First-principles data

Formula  Symmetry  System  Theory  Result  experimental value
A15 PdV3  Pm-3n  -  LDA  density 8.244 g/cm³; mean distance to the nearest neighbour 2.424 Å; lattice constant a 4.709 Å; mean distance from the Pd site to its 12 nearest neighbours 2.633 Å  a = 4.816 Å (diffraction)
In2GaAlSe6  P-6m2  -  PBEsol  density 5.470 g/cm³; mean distance to the nearest neighbour 2.565 Å; lattice constant a 4.171 Å; lattice constant c 16.12 Å; mean distance from the Se site to its first shell of neighbours 2.602 Å  -
trigonal Te  P3121  -  PBE+D3(BJ)  density 6.670 g/cm³; mean distance to the nearest neighbour 2.936 Å; lattice constant a 4.298 Å; lattice constant c 5.958 Å; mean distance from the Te site to its 2 nearest neighbours 2.936 Å  density 6.24 g/cm³ (hexagonal-rhombohedral, 293 K), a = 4.456, c = 5.927 Å (A8, 298 K)
V3LiSe6  P-3m1  -  PBE+D3(BJ)  density 5.928 g/cm³; mean distance to the nearest neighbour 2.489 Å; lattice constant a 3.342 Å; lattice constant c 18.35 Å; mean distance from the V site to its 6 nearest neighbours 2.480 Å  -
Ni2BaAs2O8  R-3  -  PBEsol  density 5.348 g/cm³; mean distance to the nearest neighbour 1.858 Å; lattice constant a 4.934 Å; lattice constant c 23.53 Å; mean distance from the As site to its 4 nearest neighbours 1.729 Å  a = 4.945, c = 23.61 Å (diffraction)
Ni2LaSrS6  Fm-3m  -  PBEsol  density 4.890 g/cm³; mean distance to the nearest neighbour 2.436 Å; lattice constant a 8.998 Å; mean distance from the Sr site to its 12 nearest neighbours 3.181 Å  -
GaSc5AlN7  Cm  -  PBEsol  density 4.707 g/cm³; mean distance to the nearest neighbour 2.158 Å; lattice constant a 10.24 Å; lattice constant b 3.111 Å; lattice constant c 9.343 Å; β of the conventional cell 95.79 °  -
Au8S  F-43m  -  PBEsol  density 15.28 g/cm³; mean distance to the nearest neighbour 2.594 Å; lattice constant a 8.874 Å; shortest distance from Au to another atom 2.213 Å  -
SnAgGa3  R3m  -  PBEsol  density 7.467 g/cm³; mean distance to the nearest neighbour 2.734 Å; lattice constant a 3.331 Å; lattice constant c 30.25 Å; mean distance from the Ga site to its 12 nearest neighbours 3.033 Å  -
RuAl3  P4/mmm  -  PBEsol  density 5.369 g/cm³; mean distance to the nearest neighbour 2.638 Å; lattice constant a 4.195 Å; lattice constant c 3.200 Å; mean distance from the Ru site to its 12 nearest neighbours 2.747 Å  -
Fe4YLu  F-43m  -  PBEsol  density 9.170 g/cm³; mean distance to the nearest neighbour 2.639 Å; lattice constant a 7.067 Å; mean distance from the Y site to its 16 nearest neighbours 2.963 Å  -
Pd2SrGe2  I4/mmm  -  PBEsol  density 7.592 g/cm³; mean distance to the nearest neighbour 2.678 Å; lattice constant a 4.371 Å; lattice constant c 10.20 Å; mean distance from the Pd site to its 4 nearest neighbours 2.508 Å  a = 4.42, c = 10.104 Å (ThCr2Si2 type, X-ray powder diffraction)
ReCuS2Se2  P3m1  -  rev-vdW-DF2  density 7.213 g/cm³; mean distance to the nearest neighbour 2.410 Å; lattice constant a 3.315 Å; lattice constant c 11.41 Å; mean distance from the Cu site to its 6 nearest neighbours 2.393 Å  -
VLi2O3  Cc  ferromagnetic (001) planes stacked antiferromagnetically  PBE  density 3.658 g/cm³; mean distance to the nearest neighbour 1.938 Å  -
Ca2ZrTiO6  Pmm2  -  PBEsol  density 4.016 g/cm³; mean distance to the nearest neighbour 2.000 Å; lattice constant a 3.904 Å; lattice constant b 7.763 Å; lattice constant c 4.301 Å; mean distance from the Ca site to its 8 nearest neighbours 2.603 Å  -
HfZrSi2O8  I-4m2  -  PBE  density 5.676 g/cm³; mean distance to the nearest neighbour 1.720 Å; lattice constant a 6.646 Å; lattice constant c 6.012 Å; mean distance from the Zr site to its 8 nearest neighbours 2.214 Å  -